DFT results

r2SCAN run on YSc₃Ni₈ (space group No. 156) finished: volume = 13.9 Å³ per atom
r2SCAN run on HfCu4ZnAl2 (space group R-3m) finished: volume = 13.9 Å³ per atom
r2SCAN+rVV10 run on AuSnSe2 (space group R-3m) finished: volume = 29.0 Å³ per atom
r2SCAN run on NiPd₃Sb₈ (space group No. 148) finished: volume = 22.5 Å³ per atom
r2SCAN+rVV10 run on FrKI₂ (space group No. 166) finished: volume = 50.7 Å³ per atom
r2SCAN run on TlAgBaF₆ (space group No. 149) finished: volume = 19.2 Å³ per atom
r2SCAN+U+rVV10 run on Cs2AgFeBr6 (space group Fm-3m) finished: volume = 30.8 Å³ per atom
r2SCAN+U run on K2MnV4O12 (space group P21/c) finished: volume = 16.1 Å³ per atom [measured: volume = 16.21 Å³/atom (diffraction)]
r2SCAN+rVV10 run on MgSb₄Se₇ (space group No. 12) finished: volume = 26.9 Å³ per atom
r2SCAN run on Er₃Pt₄ (space group No. 148) finished: volume = 19.8 Å³ per atom
r2SCAN+rVV10 run on Ni11Ge2Te4 (space group P4mm) finished: volume = 15.1 Å³ per atom
r2SCAN+rVV10 run on Bi2CuTiS5 (space group Cmc21) finished: volume = 20.4 Å³ per atom
r2SCAN run on Mg₂RhIn (space group No. 194) finished: volume = 19.2 Å³ per atom
r2SCAN run on Rb₄CaNp₃O₁₂ (space group No. 229) finished: volume = 16.0 Å³ per atom
r2SCAN+U+rVV10 run on MnGa2Br4Cl4 (space group C2/m) finished: volume = 28.1 Å³ per atom
r2SCAN+rVV10 run on InBi (space group No. 64) finished: volume = 28.9 Å³ per atom [measured: InBi (P4/nmm): volume = 29.88 Å³/atom (diffraction)]